DFT results

Formula, Symmetry, System, Theory, Remark, Result, experimental value
PtHgSi, "F4̄3m, no. 216", -, SCAN, -, DOS within ~0.2 eV of EF 0.476 states/eV per atom; avg. Fermi velocity vF 8.627 10⁵ m/s, -
MnSbTe3, C2/m, -, DFT-PBE, -, theoretical VBM–CBM gap 0.00 eV, -
BaSrZr2O6, P4/mmm, at 8 GPa, DFT-PBE, -, CBM effective mass 0.49 m₀, -
Ta₁₀Ge₃Si₃, "Fmm2, no. 42", "ε_[100] = +1%, uniaxial", DFT-PBE, -, average volume per atom 16.5 Å^3/atom, -
AuAgIn₆, "R3̄m, no. 166", cell parameters taken from AuAgHg₆, DFT-PBE, -, DOS within ~0.2 eV of EF 0.445 states/eV per atom, -
LiCaF3, Pm-3m, -, DFT-PBE, -, mass per unit volume 3.246 g/cm^3; mean nearest-neighbour distance 2.036 angstrom; lattice constant a 3.761 angstrom; average distance from the Ca site to its 12 nearest neighbors 2.659 angstrom, -
norsethite BaMgC₂O₆, "R3̄m, no. 166", R32 phase prior to relaxation, DFT-PBE, -, average volume per atom 12.6 Å^3/atom, volume = 12.21 Å³/atom (diffraction)
GdCo₃Si₂, "Imma, no. 74", -, PBE+U, -, magnetization M 1.17 μ_B/atom, -
ScYO₃, "R32, no. 155", -, DFT-r2SCAN, -, average volume per atom 13.1 Å^3/atom, -
WMo₃N₄, "P6₃mc, no. 186", at 5 GPa, DFT-r2SCAN, -, DOS within ~0.4 eV of EF 0.366 states/eV per atom, -
MnZnS2, Cm, "+2% biaxial strain in the (010) plane, other dimensions held", DFT-r2SCAN, -, maximum atom-resolved spin moment 4.170 Bohr magnetons, -
KScO₂, "R3̄m, no. 166", -, PW91, -, theoretical minimum direct energy gap 4.150 eV, -
AuCuSn2, Pnnm, +1% uniaxial strain along [001], DFT-PBE, -, lattice constant a 5.327 angstrom; unit-cell parameter b 7.354 angstrom; unit-cell parameter c 4.436 angstrom; mass per unit volume 9.515 g/cm^3; mean nearest-neighbour distance 2.725 angstrom; minimum first-shell distance around Au 2.664 angstrom, -
Ba₂PbSnO₆, "Fm3̄m, no. 225", -, DFT-PBEsol, -, "polycrystalline longitudinal elastic wave velocity vl 5.502 km s⁻¹; speed of sound (shear waves, polycrystal) 3.198 km s⁻¹; θD from the mean sound velocity 429.7 K", -
TaMnNiAl, "F4̄3m, no. 216", -, SevenNet-0 (machine-learned potential), -, G_VRH 37.80 GPa; polycrystalline Young's modulus (Hill) 106.4 GPa; elastic stiffness c11 227.2 GPa; elastic stiffness c12 174.8 GPa; elastic stiffness c44 48.34 GPa; Poisson's ratio (Hill) 0.408, -
PdCo, "P3̄m1, no. 164", -, PET-OMat-S (machine-learned potential), -, average volume per atom 13.3 Å^3/atom, -
HfZrGe2O8, I-4, -, PBEsol+U, -, CBM effective mass 0.78 m₀, -
Sb₃GaSe₄Te₂, -, sheet, WC, doubtful, ionization energy 5.14 eV, -
HfSnS₂Se₂, -, sheet, DFT-HSE06, "doubtful: the step to a band edge, which was taken from another method's bands, may not hold here", theoretical VBM–CBM gap 0.16 eV, -
cadmium metagermanate (CdGeO₃), "R3̄c, no. 167", (0001) in-plane biaxial strain of -1%, DFT-PBEsol, doubtful, direction-averaged optical dielectric constant 5.087; zero-frequency electronic refractive index (directional average) 2.255, -
D022 zirconium trialuminide, "I4/mmm, no. 139", -, DFT-PBE, -, DOS within ~0.2 eV of EF 0.345 states/eV per atom; avg. Fermi velocity vF 5.939 10⁵ m/s, -
MgZn5S3Se3, P3m1, -, DFT-r2SCAN, -, formation enthalpy -1.01 eV atom⁻¹, -
rock-salt silicon carbide, -, -, DFT (LDA), -, average volume per atom 8.0 Å^3/atom, SiC (R3m): volume = 10.36 Å³/atom (diffraction)
lithium nitride hydride (Li₄NH), "I4₁/a, no. 88", -, PBE+D3(BJ), -, theoretical minimum direct energy gap 2.255 eV, -
InGaSeTe, R3m, -, PBE+D3(BJ), -, lattice constant a 4.050 angstrom; unit-cell parameter c 25.02 angstrom; mass per unit volume 5.480 g/cm^3; mean nearest-neighbour distance 2.639 angstrom, -
CdZnNBr, "R3m, no. 160", -, PBE+D3(BJ), -, mass per unit volume 6.750 g/cm^3; mean nearest-neighbour distance 2.384 angstrom; lattice constant a 3.468 angstrom; unit-cell parameter c 19.26 angstrom; average distance from the Cd site to its 3 nearest neighbors 2.452 angstrom, -
SrNi₅P₃, "Cmcm, no. 63", -, DFT-PBE, -, magnetization M 0.00 μ_B/atom, -
Sb2S3, -, "sheet, on the lattice of Sb2Se3", HSE06@PBE, -, EA 4.35 eV, -
LiCoF4, P21/c, -, DFT-r2SCAN, not the ground state, lowest optical-branch frequency at the BZ center (negative for an imaginary mode) 54.17 cm⁻¹, -
HfSiO4, P21, -2% biaxial strain in the (001) plane, DFT-PBEsol, -, lattice constant a 7.765 angstrom; unit-cell parameter b 7.792 angstrom; unit-cell parameter c 7.921 angstrom; mass per unit volume 3.751 g/cm^3; mean nearest-neighbour distance 1.723 angstrom; minimum first-shell distance around Hf 1.919 angstrom, "unstrained HfSiO4 (tetragonal, I41/amd): density = 7 g/cm³ (298 K)"
CaSrSn₂O₆, "P4/mmm, no. 123", at 3 GPa, DFT-PBEsol, -, lattice constant a 4.015 angstrom; unit-cell parameter c 8.028 angstrom; mass per unit volume 5.916 g/cm^3; mean nearest-neighbour distance 2.169 angstrom; minimum first-shell distance around Sr 2.839 angstrom; longest Sr–neighbour distance in the first coordination sphere 2.862 angstrom, -
LaBiFe₂O₆, "R3, no. 146", -, MACE-MPA-0 (machine-learned potential), -, K0 117 GPa, -